| compound | symmetry | system | theory | remark | calculated direct gap E_g,dir [eV] | expt. |
|---|---|---|---|---|---|---|
| triclinic Sc2GeTe4 | P-1 | - | HSE | - | 1.286 | - |
| orthorhombic MgRb2ClBr3 | Immm | - | HSE | - | 5.378 | - |
| rhombohedral ScRbTe2(11-20) | R-3m | 4.3-Å-thick slab | HSE | - | 2.697 | - |
| trigonal Cs3ClBr2 | P-3m1 | - | vdW-DF3-opt2 | - | 4.124 | - |
| Cu2InGaSe2Te2 | C2 | (100) surface, 14.7 Å film | HISS+SOC | - | 1.880 | - |
| monoclinic ZnLiNaSe2 | C2/m | - | GGA-PBEsol | - | 1.729 | - |
| monoclinic ordered In0.75Ga0.25Te0.5Se0.5 | Pm | two-dimensional crystal, 2-layer-thick film | DFT-LDA | - | 0.776 | - |
| VZnAgO4 | - | (100)-cut slab, approx. thickness 8 Å, S instead of the outermost O | HSE | - | 2.796 | - |
| monoclinic ordered Cd0.5Zn0.5S(010) | Cm | 5.9-Å-thick slab | HISS | - | 3.490 | - |
| AgAlO2 | Pna21 | (100) surface, 5.3 Å film | r²SCAN+D3(BJ)-ATM | - | 2.316 | - |
| Zr3S5Te | P31m | sheet, 1 layer | HSE06+D3 | - | 2.034 | - |
| monoclinic GaIn5Sb6(100) | C2 | 13.7-Å-thick slab | HSE | - | 1.020 | - |
| orthorhombic Sr2GeO4(010) | Fddd | 7.8-Å-thick slab | HSE | - | 3.935 | - |
| monoclinic Cu3YLa2O6(110) | C2/m | 7.2-Å-thick slab | HSE | - | 3.676 | - |
| cubic VCsCl6(110) | F-43m | 14.2-Å-thick slab | HSE | - | 2.079 | - |
| epsilon-InSe | P-6m2 | - | HSE06@PBE | - | 1.021 | band gap 1.31 eV (4 K, near-band-edge photoluminescence peak) |
| rhombohedral ordered BaS0.25Se0.75 | R-3m | - | HSE | - | 3.077 | - |
| monoclinic TaLaO4 | - | - | HSE | - | 5.068 | - |
| monoclinic TlRbS | C2/m | - | r²SCAN | - | 1.929 | - |
| Ca4N2ClI | R-3m | (11-20) surface, 3.7 Å film | HSE | - | 1.944 | - |
| tetragonal ordered Sn0.8Ge0.2Te(100) | I4 | 4.9-Å-thick slab | GGA-PBEsol | - | 0.244 | - |
| Bi2InS4Cl | C2/m | (010) surface, 3.9 Å film | r²SCAN | - | 2.690 | - |
| monoclinic ordered In0.5Ga0.5S(010) | C2/c | 11.9-Å-thick slab | HISS | - | 0.858 | - |
| monoclinic ordered Sn0.5Ge0.5S0.5Se1.5 | P21/m | two-dimensional crystal, 1-layer | HSE12s | doubtful: differences from other cells or methods may come from unequal k-meshes, smearings or other settings | 1.114 | - |
| trigonal ordered K0.5Na0.5CdSb | P-3m1 | - | HSE | - | 0.550 | - |
| orthorhombic Li2RbF3(100) | Immm | 5.8-Å-thick slab | HISS | - | 8.405 | - |
| monoclinic ordered GeSe0.75Te0.25 | P21/m | two-dimensional crystal, 2-layer-thick film | HSE12s | - | 1.472 | - |
| Ba4BiI5 | Immm | (100) surface, 10.3 Å film | r²SCAN | - | 1.143 | - |
| Sr5SnSe6 | C2/m | (010) surface, 19.6 Å film | HSE | - | 2.585 | - |
| orthorhombic SnZrSe4 | Cmc21 | - | HSE12s | - | 1.063 | - |
| orthorhombic MgK2H3F(100) | Immm | 9.9-Å-thick slab | r²SCAN+D4 | - | 3.974 | - |
| monoclinic ordered Sn0.8Ge0.2SSe | Cm | two-dimensional crystal, 2-layer-thick film | HISS+SOC | - | 1.332 | - |